We ran PET-OMat-S (machine-learned potential) on LiFeZr2O6 (lithium iron zirconium oxide) (space group Amm2, no. 38) (remark: not the ground state; without LO-TO splitting) and found that its top optical phonon is 806 cm⁻¹.

We ran rSCAN on HfSn2SiO8 (space group Pmmm) (-2% biaxial strain in the (001) plane) and found that its mean electron mass is 0.35 electron masses.

We ran PBE0 on B2 La1 O6 Sc1 (space group R-3, no. 148) (-1.5% uniaxial strain along [11-20]) and found that its calculated smallest direct gap is 7.483 eV.

When LiCu7O4 (lithium copper oxide) (space group C2/m, no. 12) is calculated with PBE+D4 (remark: doubtful), the hole mass (harmonic mean over directions) is 0.424 m_e.

We ran PBEsol on Sr2BiNbO6 (strontium bismuth niobium oxide) (space group Pmm2, no. 25) (on the lattice of Ba2BiNbO6) and found that its mean distance to the nearest neighbour is 2.088 Å and its mean distance from the Sr site to its 8 nearest neighbours is 2.795 Å.

We ran PBE+D3(BJ) on WMo2ReS8 (tungsten molybdenum rhenium sulfide) (space group P3m1, no. 156) (+0.75% biaxial strain in the (0001) plane) and found that its net moment is 0.03 μB per atom.

We ran MACE-MPA-0 (machine-learned potential) on AlInGa2O6 (aluminum indium gallium oxide) (space group R3, no. 146) and found that its energy of formation is -2.19 eV per atom.

When BaCd2P2 (space group P-3m1) is calculated with GW (G0W0 from PBE), the calculated smallest direct gap is 1.136 eV. Measurements on BaCd2P2 (P-3m1) find a band gap of 1.46 eV (powder, photoluminescence).

When intermetallic TiRh (space group Pm-3m, no. 221) (on the lattice of FeRh) is calculated with SevenNet-0 (machine-learned potential), the elastic constant C11 is 241.8 GPa, the elastic constant C12 is 272.7 GPa and the elastic constant C44 is 66.51 GPa.

When hexagonal close-packed elemental silver (started as hcp) is calculated with PBE+D2, the density of states within about 0.2 eV of the Fermi level is 0.288 states/eV per atom and the energy relative to the P63/mmc structure is 1.11 meV/atom.

When K3Na2Br5 (space group I4/mmm) is calculated with PBEsol, the lowest optical phonon at the zone centre (negative if imaginary) is 21.38 cm⁻¹.

We ran HSE06 on Pb2 S1 Te1 (space group R-3m, no. 166) and found that its calculated band gap is 1.07 eV.